Calculated properties

Within BEEF-vdW, AlInS3 (space group Cmc21, No. 36) is found to have a formation energy of -0.9 eV/atom. Within DFT (PBEsol), ZnMnIn2F6 (space group Fm-3m, No. 225) (+2% (110) biaxial strain) is found to have a net magnetic moment of 0.5 μB/atom. Within DFT (LDA), ZnLiCsO2 (space group P3m1, No. 156) is found to have a calculated smallest direct gap of 1.830 eV. hexagonal Al4SiC4 (+3% uniaxial deformation along [1-100]) was studied in PBE0, where its lowest optical phonon at the zone centre (negative if imaginary) equals 84.90 cm⁻¹. Within hybrid DFT (HSE06), ordered Hg0.5Cd0.5Se (space group Cm, No. 8) (under an applied pressure of 4 GPa) is found to have a calculated smallest direct gap of 0.777 eV. VScO4 (space group P2/c, No. 13) (under an applied pressure of 12 GPa) was studied in hybrid DFT (HSE06), where its calculated smallest direct gap equals 3.659 eV. As measured, VScO4 (I41/amd) at ambient pressure has an optical gap of 3.49 eV (77 K, lowest band of the luminescence excitation spectrum). Sr2GaSi3 (space group Pmm2) was studied in rev-vdW-DF2 (remark: doubtful: it includes the strain energy of another functional's geometry), where its formation energy equals -0.4 eV/atom. La2EuCaMg2 (space group I4/mmm) was studied in MACE-MPA-0 (machine-learned potential) (remark: without LO-TO splitting), where its highest zone-center phonon frequency equals 188 cm-1. Within DFT (LDA), ordered NaSe0.5S0.5 (space group P63mc, No. 186) (remark: doubtful) is found to have a hole mass (harmonic mean over directions) of 0.578 m_e. MgZn2S3 (space group Imm2) was studied in AM05, where its calculated band gap equals 2.5 eV. Ir2Si3 (space group P63/mmc, No. 194) was studied in PET-OMat-S (machine-learned potential), where its formation energy equals -0.5 eV/atom. MnFeO3 (space group R-3, No. 148) was studied in optPBE-vdW, where its density of states within about 0.2 eV of the Fermi level equals 0.387 states/eV per atom, its spin polarisation near the Fermi level equals -99.75 % and its largest spin moment on one atom equals 3.478 μB. ordered AgGaSe0.5S0.5Te (space group P1, No. 1) was studied in DFT (r2SCAN), where its formation energy equals -0.4 eV/atom. Y2H2SOSe2 (space group Pm, No. 6) was studied in DFT (PBEsol), where its hole mass (harmonic mean over directions) equals 0.761 m_e and its highest zone-centre vibration of the computed cell equals 3561 cm⁻¹. Cu3Mo (space group Fm-3m, No. 225) was studied in hybrid DFT (HSE06), where its volume equals 13 Å³/atom. Al2MgO4 spinel (space group Fd-3m, No. 227) (-3% (110) biaxial strain) was studied in PET-OMAD-S (machine-learned potential), where its volume equals 9 Å³/atom. Experimentally, unstrained Al2MgO4 (Fd-3m) has a volume of 9.42 Å³/atom (diffraction). KBeSb (space group P63/mmc) was studied in DFT (PBEsol) (remark: without LO-TO splitting), where its highest zone-center phonon frequency equals 507 cm-1. Within DFT (LDA), GaAgMgTe3 (space group Cm, No. 8) is found to have a formation energy of -0.4 eV/atom. Within optB88-vdW, MoTe2 (space group Pnnm, No. 58) is found to have a calculated band gap of 0.0 eV. Experimentally, MoTe2 (2H hexagonal, P63/mmc) has a band gap of 0.83 eV. Within AM05, ordered Mn2FeGe0.5Si0.5 (space group P-4m2, No. 115) (under an applied pressure of 16 GPa) (remark: doubtful) is found to have a net magnetic moment of 0.5 μB/atom. Within BEEF-vdW, La6As3P (space group Cm) (+1.5% uniaxial strain along [100]) is found to have a density of states within about 0.2 eV of the Fermi level of 0.879 states/eV per atom, an energy relative to the unstrained cell of 1.053 meV/atom and a uniaxial stress, positive in tension of 0.631 GPa. IrMoTaTi (space group F-43m, No. 216) was studied in DFT (PBEsol), where its lowest optical phonon at the zone centre (negative if imaginary) equals 162.5 cm⁻¹, its electron-phonon coupling constant λ equals 0.168 and its electrons' mean free path at 300 K equals 22.25 nm. InScK2I4Br2 (space group P-1, No. 2) was studied in hybrid DFT (HSE06), where its calculated band gap equals 2.9 eV. Within PET-MAD-S 1.6 (machine-learned potential), ordered Sc0.2Ga0.8N (space group I4/m, No. 87) is found to have a bulk modulus of 239 GPa.